First-principles data

With PBEsol, we obtain for L10 FeNi in P4/mmm (+1.12% shear strain between [100] and [001]) a magnetic moment of 1.58 μ_B/atom. In experiments on unstrained Fe0.5Ni0.5 (alloy, Fm-3m), the saturation moment per atom is 1.69 μB (experimental value quoted from Swartzendruber et al.).
With r2SCAN, we obtain for HfPd4Sn3 in R-3m a ρ of 10.73 g/cm³, a mean nearest-neighbor separation of 2.774 Å, an a-axis lattice constant of 4.590 Å, a c lattice constant of 24.44 Å and a mean first-shell distance at the Sn site of 3.059 Å.
With LDA, we obtain for Ni4PdMn in F-43m (spins tetrahedral) a magnetic moment of 0.00 μ_B/atom.
Calculations on rutile RuO2 with PBEsol yield a density of electronic states g(E) within roughly 0.2 eV on either side of the Fermi level of 0.590 states/eV per atom, a GH of 96.99 GPa, a Young's modulus (Voigt–Reuss–Hill average) of 261.4 GPa, a stiffness matrix element C11 of 314.4 GPa, a stiffness matrix element C12 of 271.3 GPa and a stiffness matrix element C13 of 217.2 GPa.
With r2SCAN, we obtain for HfPd2In in P4/mmm (remark: without LO-TO splitting) a highest optical phonon frequency at Γ of 163 1/cm.
With MACE-MPA-0 (machine-learned potential), we obtain for AgSc2 in I4/mmm a mean atomic volume of 22.3 A^3/atom.
Calculations on Ta3W3Mo2 in Immm with r2SCAN yield a longest Ta bond length in the first coordination shell of 2.824 Å.
Calculations on Al2FeV4O in P-3m1 with HSE06 (remark: doubtful: it includes the strain energy of another functional's geometry) yield an E_f of -0.42 eV atom⁻¹.
With r2SCAN, we obtain for HgSnS2 in R-3m (at 1.5 GPa) a density of electronic states g(E) within roughly 0.2 eV on either side of the Fermi level of 0.333 states/eV per atom and a mean Fermi velocity ⟨vF⟩ of 5.543 10⁵ m/s.
With LDA, we obtain for ordered Ta0.4Nb0.6 in I4/mmm a density of electronic states g(E) within roughly 0.2 eV on either side of the Fermi level of 1.425 states/eV per atom.
With HLE17, we obtain for AgV2O6 in P-1 a magnetic moment of 0.11 μ_B/atom.
Calculations on CoTeCl in C2/m with HSE06 (remark: doubtful) yield a CBM effective mass of 0.71 mₑ.
With r2SCAN, we obtain for Sn2AgSb in Imma a calculated bandgap of 0.00 eV.
Calculations on FeRh4La2Sb3 in P-4m2 (on the lattice of La2Rh4FeAs3) with HSE06 yield a calculated bandgap of 0.00 eV.
Calculations on Al3Pt2 in P-3m1 (-2% uniaxial strain along [11-20]) with r2SCAN yield an a-axis lattice constant of 4.213 Å, a c lattice constant of 5.210 Å, a ρ of 9.906 g/cm³, a mean nearest-neighbor separation of 2.508 Å, a shortest Pt–X distance (X in the first shell) of 2.497 Å and a longest Pt bond length in the first coordination shell of 3.009 Å. When unstrained Al3Pt2 (hexagonal, P-3m1) is measured, a = 4.209 Å. When unstrained Al3Pt2 (phase not stated) is measured, the density is 9.862 g/cm³ (phase stable below 1794 K, X-ray).
With r2SCAN, we obtain for ordered Zr0.5Ti1.5Pt2InSb in C2 (remark: doubtful) a CBM effective mass of 1.09 mₑ.
Calculations on Sn2TaS6 in R-3 with MS1 yield a calculated bandgap of 0.00 eV.
With LDA, we obtain for Al3CuRu in I4mm a mean atomic volume of 13.1 A^3/atom.
Calculations on SiSb4Te7 in P-3m1 (-2.4% biaxial strain in the (0001) plane) with HSE06 yield a calculated direct band gap of 0.491 eV.
Calculations on Al2FeV3C2 in P3m1 (-1% biaxial strain in the (0001) plane) with r2SCAN yield a mean atomic volume of 11.4 A^3/atom.
Calculations on Sn2TiS2Te2Se2 in C2/m with r2SCAN+D3(BJ) yield a shortest Se–X distance (X in the first shell) of 2.590 Å and a longest Se bond length in the first coordination shell of 2.709 Å.
Calculations on WRu2Ga in P4/mmm with PBEsol yield a density of electronic states g(E) within roughly 0.2 eV on either side of the Fermi level of 0.602 states/eV per atom, a mean Fermi velocity ⟨vF⟩ of 4.884 10⁵ m/s, a GH of 114.9 GPa, a Young's modulus (Voigt–Reuss–Hill average) of 303.2 GPa, a stiffness matrix element C11 of 402.3 GPa and a stiffness matrix element C12 of 193.7 GPa.
Calculations on NiMo2Ta in R-3m with HSE06 yield a density of electronic states g(E) within roughly 0.2 eV on either side of the Fermi level of 0.626 states/eV per atom and a mean Fermi velocity ⟨vF⟩ of 4.928 10⁵ m/s.
With LDA, we obtain for CsCl-type CdCa a density of electronic states g(E) within roughly 0.2 eV on either side of the Fermi level of 0.603 states/eV per atom, a mean Fermi velocity ⟨vF⟩ of 7.115 10⁵ m/s and a relative total energy (Pnma phase taken as zero) of -63.88 meV/atom.
Calculations on enargite-type Cu3PSe4 (+2% uniaxial strain along [100]) with r2SCAN yield an a-axis lattice constant of 7.828 Å, a unit-cell edge length b of 6.611 Å, a c lattice constant of 6.357 Å, a ρ of 5.426 g/cm³, a mean nearest-neighbor separation of 2.318 Å and a shortest P–X distance (X in the first shell) of 2.261 Å. In the lab, Cu3PSe4 (Pmn21) shows a = 7.697, b = 6.661, c = 6.381 Å (diffraction, on the paper's own axes).
With HSE06, we obtain for Cd3Ru2Y in P6/mmm (at 5 GPa) a calculated bandgap of 0.00 eV.
Calculations on Y2SrSe4 in P2/m with WC yield a CBM effective mass of 0.39 mₑ.
Calculations on In8CuAuNi2 in P422 (+2.25% shear strain between [001] and [110]) with HSE06 yield a density of electronic states g(E) within roughly 0.4 eV on either side of the Fermi level of 0.355 states/eV per atom, a ΔE vs. the undeformed cell of 0.362 meV/atom and a τ of 0.305 GPa.
With GFN1-xTB (tight binding), we obtain for Ir8Ge in I4/mmm (+3% biaxial strain in the (110) plane, other dimensions held) a ΔE vs. the undeformed cell of 14.76 meV/atom and an average in-plane stress (tensile positive) of 5.374 GPa.
With r2SCAN+rVV10, we obtain for Ge2N2O in Imm2 (+2% biaxial strain in the (100) plane, other dimensions held) a calculated direct band gap of 3.313 eV.
Calculations on CTe2 in Pbcn (-2.4% biaxial strain in the (001) plane) with DD-PBE0 yield a calculated direct band gap of 1.565 eV.
With PET-OMAD-S (machine-learned potential), we obtain for TiCu5 in F-43m a GH of 74.60 GPa, a Young's modulus (Voigt–Reuss–Hill average) of 192.2 GPa, a stiffness matrix element C11 of 230.3 GPa, a stiffness matrix element C12 of 112.0 GPa, a stiffness matrix element C44 of 87.08 GPa and a Poisson's ratio (Voigt–Reuss–Hill average) of 0.288.